First-principles data

compound & space group & case & functional & remark & result & expt. \\
\hline
VW & Cmmm & +1% biaxial strain in the (001) plane & PBEsol & - & unit-cell parameter a 3.100 Å; b 4.449 Å; c-axis length 4.215 Å; density ρ 13.41 g/cm3; mean nearest-neighbour distance 2.616 Å; shortest W nearest-neighbour distance 2.616 Å & - \\
VCoAg & Imm2 & +1.5% biaxial strain in the (001) plane & PBE & doubtful & unit-cell parameter a 3.011 Å; b 3.164 Å; c-axis length 8.877 Å; density ρ 8.551 g/cm3; mean nearest-neighbour distance 2.505 Å; shortest Co nearest-neighbour distance 2.405 Å & - \\
YAl3N4 & Cmmm & +1.5% biaxial strain in the (001) plane & PBE & - & unit-cell parameter a 6.233 Å; b 8.700 Å; c-axis length 3.061 Å; density ρ 4.520 g/cm3; mean nearest-neighbour distance 2.120 Å; shortest Al nearest-neighbour distance 2.050 Å & - \\
Au3Cu3Sn2 & Amm2 & +3% uniaxial strain along [100] & PBEsol & - & unit-cell parameter a 4.469 Å; b 6.020 Å; c-axis length 9.835 Å; density ρ 12.79 g/cm3; mean nearest-neighbour distance 2.669 Å; shortest Sn nearest-neighbour distance 2.723 Å & - \\
ordered Ba0.5Sr0.5O & P4/mmm & at 6 GPa & PBEsol & - & unit-cell parameter a 3.712 Å; c-axis length 5.245 Å; density ρ 5.902 g/cm3; mean nearest-neighbour distance 2.623 Å; shortest Ba nearest-neighbour distance 2.623 Å; longest Ba–neighbour distance in the first coordination sphere 2.625 Å & - \\
Si3C2Ge & Imm2 & -0.8% uniaxial strain along [100] & PBEsol & - & unit-cell parameter a 3.179 Å; b 10.16 Å; c-axis length 4.828 Å; density ρ 3.854 g/cm3; mean nearest-neighbour distance 1.985 Å; shortest C nearest-neighbour distance 1.910 Å & - \\
YGaSc2Al2N6 & C2 & at 6 GPa & PBE & - & unit-cell parameter a 5.357 Å; b 9.393 Å; c-axis length 5.347 Å; density ρ 5.056 g/cm3; mean nearest-neighbour distance 2.094 Å; shortest Y nearest-neighbour distance 2.267 Å & - \\
tetragonal barium titanate & P4mm & +2% biaxial strain in the (110) plane & PBE & - & unit-cell parameter a 4.019 Å; c-axis length 4.312 Å; density ρ 5.563 g/cm3; mean nearest-neighbour distance 2.093 Å; shortest Ba nearest-neighbour distance 2.814 Å; longest Ba–neighbour distance in the first coordination sphere 3.066 Å & unstrained BaTiO3 (P4mm): density = 6.08 g/cm³; unstrained BaTiO3 (tetragonal perovskite, P4mm): a = 3.995, c = 4.033 Å (powder, XRD Rietveld refinement) \\
CaCo2ZrO6 & R32 & - & PBEsol & - & unit-cell parameter a 5.272 Å; c-axis length 11.98 Å; density ρ 5.963 g/cm3; mean nearest-neighbour distance 1.935 Å; shortest Co nearest-neighbour distance 1.878 Å; longest Co–neighbour distance in the first coordination sphere 1.907 Å & - \\
Si2CGe & P-4m2 & - & r2SCAN & - & unit-cell parameter a 3.456 Å; c-axis length 5.050 Å; density ρ 3.877 g/cm3; mean nearest-neighbour distance 2.075 Å & - \\
WMoSeSTe2 & P3m1 & +1.5% biaxial strain in the (0001) plane & rev-vdW-DF2 & - & unit-cell parameter a 3.433 Å; c-axis length 26.46 Å; density ρ 7.945 g/cm3; mean nearest-neighbour distance 2.583 Å; shortest Mo nearest-neighbour distance 2.456 Å; longest Mo–neighbour distance in the first coordination sphere 2.734 Å & - \\
ordered WTe1.5S0.5 & - & two-dimensional crystal & PBEsol & - & unit-cell parameter a 3.399 Å; b 5.868 Å; mean nearest-neighbour distance 2.552 Å; distance between the outermost atomic planes 3.754 Å; shortest W nearest-neighbour distance 2.393 Å; longest W–neighbour distance in the first coordination sphere 2.723 Å & - \\
LaZn & Pm-3m & - & PBEsol & - & unit-cell parameter a 3.689 Å; density ρ 6.755 g/cm3; mean nearest-neighbour distance 3.195 Å & a = 3.76 Å (diffraction) \\
PbZn4Se5 & R3m & - & PBEsol & - & unit-cell parameter a 4.023 Å; c-axis length 53.14 Å; density ρ 5.775 g/cm3; mean nearest-neighbour distance 2.485 Å & - \\
hexagonal rhenium diboride & - & -2% uniaxial strain along [1-100] & PBEsol & - & unit-cell parameter a 2.856 Å; c-axis length 7.478 Å; density ρ 12.91 g/cm3; mean nearest-neighbour distance 1.943 Å; shortest Re nearest-neighbour distance 2.228 Å; longest Re–neighbour distance in the first coordination sphere 2.248 Å & unstrained ReB2 (P63/mmc): density = 12.669 g/cm³ (X-ray); unstrained ReB2 (hexagonal, P63/mmc): a = 2.9, c = 7.478 Å (powder) \\
Cs2PbO3 & Cmc21 & at 2 GPa & PBEsol & - & unit-cell parameter a 11.12 Å; b 7.622 Å; c-axis length 6.009 Å; density ρ 6.798 g/cm3; mean nearest-neighbour distance 2.359 Å; shortest Cs nearest-neighbour distance 2.862 Å & Cs2PbO3 (Cmc21): a = 11.32, b = 7.84, c = 6.05 Å (on the paper's own axes) \\
rock-salt SnTe & Fm-3m & at 1.5 GPa & r2SCAN & - & unit-cell parameter a 6.304 Å; density ρ 6.532 g/cm3; mean nearest-neighbour distance 3.152 Å; shortest Sn nearest-neighbour distance 3.152 Å; longest Sn–neighbour distance in the first coordination sphere 3.152 Å; relative volume change -3.137 % & SnTe (cubic, Fm-3m) at ambient pressure: a = 6.298 Å; SnTe (β, cubic, Fm-3m) at ambient pressure: density = 6.445 g/cm³ \\
Ni3Ag2Cu3In4 & P3m1 & - & PBEsol & - & unit-cell parameter a 4.366 Å; c-axis length 10.96 Å; density ρ 9.565 g/cm3; mean nearest-neighbour distance 2.579 Å & - \\
Mg2ScTa & Pmm2 & +2% biaxial strain in the (001) plane & PBEsol & - & unit-cell parameter a 2.959 Å; b 5.380 Å; c-axis length 5.167 Å; density ρ 5.541 g/cm3; mean nearest-neighbour distance 2.932 Å; shortest Ta nearest-neighbour distance 2.959 Å & - \\
Cu2MnGaTe4 & I-4 & +0.8% biaxial strain in the (001) plane & PBEsol & - & unit-cell parameter a 5.986 Å; c-axis length 11.85 Å; density ρ 5.961 g/cm3; mean nearest-neighbour distance 2.560 Å; shortest Ga nearest-neighbour distance 2.643 Å; longest Ga–neighbour distance in the first coordination sphere 2.643 Å & - \\
B6N5P & P-62m & - & rev-vdW-DF2 & - & unit-cell parameter a 4.569 Å; c-axis length 6.641 Å; density ρ 2.294 g/cm3; mean nearest-neighbour distance 1.499 Å; shortest N nearest-neighbour distance 1.423 Å; longest N–neighbour distance in the first coordination sphere 1.525 Å & - \\
BaSrCrBiSe6 & F-43m & - & PBE & - & unit-cell parameter a 10.53 Å; density ρ 5.459 g/cm3; mean nearest-neighbour distance 2.751 Å & - \\
rocksalt rubidium iodide & - & at 0.5 GPa & r2SCAN & - & unit-cell parameter a 7.304 Å; density ρ 3.620 g/cm3; mean nearest-neighbour distance 3.652 Å; shortest Rb nearest-neighbour distance 3.652 Å; longest Rb–neighbour distance in the first coordination sphere 3.652 Å; relative volume change -3.991 % & RbI (NaCl type, Fm-3m) at ambient pressure: density = 3.55 g/cm³; RbI (rock-salt, Fm-3m) at ambient pressure: a = 7.341 Å \\
DyLaNi10 & Immm & - & PBE & - & unit-cell parameter a 4.916 Å; b 7.933 Å; c-axis length 8.523 Å & - \\
CuInSn & I4mm & - & rev-vdW-DF2 & - & unit-cell parameter a 3.195 Å; c-axis length 12.40 Å; density ρ 7.797 g/cm3; mean nearest-neighbour distance 2.865 Å & - \\
TiWO5 & Pm & at 5 GPa & r2SCAN & - & unit-cell parameter a 6.099 Å; b 3.685 Å; c-axis length 7.226 Å; density ρ 6.379 g/cm3; mean nearest-neighbour distance 1.852 Å; shortest Ti nearest-neighbour distance 1.847 Å & - \\
half-Heusler ZrCoAs & - & - & PBE & - & unit-cell parameter a 5.839 Å; density ρ 7.509 g/cm3; mean nearest-neighbour distance 2.528 Å & - \\
CoCu5Sn6 & P-3m1 & - & PBE & - & unit-cell parameter a 4.135 Å; c-axis length 15.32 Å; density ρ 7.974 g/cm3; mean nearest-neighbour distance 2.614 Å; shortest Co nearest-neighbour distance 2.515 Å; longest Co–neighbour distance in the first coordination sphere 2.642 Å & - \\
Zr2NbN3 & P-3m1 & +2.4% biaxial strain in the (11-20) plane & PBE & - & unit-cell parameter a 3.257 Å; c-axis length 8.012 Å; density ρ 7.309 g/cm3; mean nearest-neighbour distance 2.267 Å; shortest Nb nearest-neighbour distance 2.249 Å; longest Nb–neighbour distance in the first coordination sphere 2.293 Å & - \\
Cd6Se5Te & R3 & +2% uniaxial strain along [0001] & LDA & - & unit-cell parameter a 7.407 Å; c-axis length 21.54 Å; density ρ 5.824 g/cm3; mean nearest-neighbour distance 2.628 Å; shortest Se nearest-neighbour distance 2.605 Å; longest Se–neighbour distance in the first coordination sphere 2.656 Å & - \\
NbVWS8 & Cm & at 1 GPa & r2SCAN+D3(BJ) & - & unit-cell parameter a 22.65 Å; b 4.440 Å; c-axis length 5.672 Å; density ρ 3.401 g/cm3; mean nearest-neighbour distance 2.187 Å; shortest V nearest-neighbour distance 2.000 Å & - \\
In3GaN3As & Pm & -2.4% uniaxial strain along [100] & r2SCAN & - & unit-cell parameter a 5.954 Å; b 3.606 Å; c-axis length 6.343 Å; density ρ 6.477 g/cm3; mean nearest-neighbour distance 2.143 Å; shortest As nearest-neighbour distance 2.361 Å & - \\